DFT results

titanium niobium silicide (Ti3NbSi4) (space group Pmmm, no. 47) | r2SCAN meta-GGA | volume per atom: 14.8 Å³/atom
vanadium dioxide (space group I4/mmm, no. 139), -0.5% (100) biaxial strain | r2SCAN meta-GGA | average DOS within approximately ±0.4 eV of the Fermi level: 0.316 states/eV per atom | spin polarisation of the electronic states near the Fermi level: 97.61 % | maximum local spin moment: 1.047 μ_B | energy relative to the unstrained structure: 0.073 meV/atom | average of the two in-plane principal stresses (tension taken as positive): -0.144 GPa
Bi2Se3 (space group Pnma), -1% biaxial strain in the (100) plane | PBE+D3(BJ) | length of lattice vector a: 11.77 Å | unit cell dimension b: 4.079 Å | c-axis lattice parameter: 11.32 Å | density: 8.005 g/cm^3 | mean nearest-neighbour (NN) spacing: 2.814 Å | shortest bond length from Bi to its first coordination sphere: 2.773 Å; vs experiment: Bi2Se3 (Pnma): a = 11.83, b = 4.09, c = 11.62 Å (diffraction, on the paper's own axes); unstrained Bi2Se3 (R-3m): density = 7.51 g/cm³ (298 K)
SrGeAs2 (space group P3m1, no. 156) | PBE+D3(BJ) | enthalpy of formation: -0.11 eV atom⁻¹
Pd3Cu3Sn2 (space group Pmm2) | SevenNet-l3i5 (machine-learned potential) | modulus of rigidity (Hill average): 23.72 GPa | Young's modulus (Voigt–Reuss–Hill average): 66.96 GPa | Hill-averaged Poisson ratio: 0.411 | longitudinal sound speed in the polycrystalline material: 3.984 km/s | aggregate shear-wave velocity VS: 1.546 km/s | Debye temperature derived from elastic moduli: 208.7 K
trigonal selenium (space group P3_221, no. 154), under uniaxial strain of -0.75% in the [11-20] direction | revPBE+D3 | lowest zone-centre optic mode frequency (negative when imaginary): 108.9 cm-1
V3Mn3C (space group Fd-3m) | GGA-PBE | net spin moment: 0.30 Bohr magnetons per atom
manganese iron cobalt silicide (MnFeCo6Si8) (space group R3, no. 146) | GGA-PBE | net spin moment: 0.14 Bohr magnetons per atom
indium gallium aluminum phosphide (InGa4AlP6) (space group R3, no. 146) | r2SCAN+D3(BJ) | computed minimum direct band gap: 1.739 eV
dicobalt phosphide (space group Fm-3m, no. 225) | GGA-PBEsol | lowest zone-centre optic mode frequency (negative when imaginary): 312.4 cm-1
CSi2O6 (space group C2, no. 5) | MACE-MPA-0 (machine-learned potential) | modulus of rigidity (Hill average): 68.37 GPa | Young's modulus (Voigt–Reuss–Hill average): 163.5 GPa
TiAl (space group Cmmm) | GGA-PBEsol (remark: doubtful: it relaxed to a cell whose proportions differ from the given one's by over 8%) | volume per atom: 15.8 Å³/atom
ordered Hf0.5Zr0.5SiO4 (space group Pm, no. 6), at the lattice parameters of HfZrTi2O8 | GGA-PBEsol | me*: 1.31 m0
ordered Hf0.25Zr0.75C (space group C2/m, no. 12) | r2SCAN meta-GGA | average DOS within approximately ±0.2 eV of the Fermi level: 0.127 states/eV per atom
Tl2SnSe3 (space group P-1) | GGA-PBEsol | volume per atom: 29.1 Å³/atom; vs experiment: Tl2SnSe3 (Pnma): volume = 29.10 Å³/atom (diffraction)
ZnHg3SeTe3 (space group P4/mmm) | PBEsol+D3 (remark: doubtful) | average DOS within approximately ±0.2 eV of the Fermi level: 0.483 states/eV per atom
copper zinc oxide (CuZnO2) (space group P-4m2, no. 115) | HSE03 | net spin moment: 0.25 Bohr magnetons per atom
ZnHg3S4 (space group Cm) | PET-OMAD-S (machine-learned potential) | modulus of rigidity (Hill average): 17.71 GPa | Young's modulus (Voigt–Reuss–Hill average): 48.43 GPa
ordered Hf0.25Ti0.75O2 (space group Cmmm, no. 65), -1.5% (010) biaxial strain | GLLB-SC | computed minimum direct band gap: 4.197 eV
lead strontium chloride (Pb2SrCl6) (space group I4/mmm, no. 139), at the lattice parameters of Pb2CaCl6 | HSE06@PBE | computed minimum direct band gap: 4.093 eV
CsLiTaNbO6 (space group R3m) | DFT-LDA | mh* (harmonic average over directions): 1.623 m0
intermetallic MnFeNi (space group P3m1, no. 156) | GGA-PBEsol | length of lattice vector a: 2.435 Å | c-axis lattice parameter: 5.998 Å | density: 9.137 g/cm^3 | mean nearest-neighbour (NN) spacing: 2.379 Å | shortest bond length from Fe to its first coordination sphere: 2.350 Å | distance from Fe to its farthest first-shell neighbor: 2.495 Å
ordered W0.5Mo0.5S0.75Te1.25 (space group Pm, no. 6), under uniaxial strain of +0.75% in the [100] direction | r2SCAN+D3(BJ) | volume per atom: 23.1 Å³/atom
GaAlBAs3 (space group P3m1, no. 156), +1.6% (0001) biaxial strain | GGA-PBE | volume per atom: 20.9 Å³/atom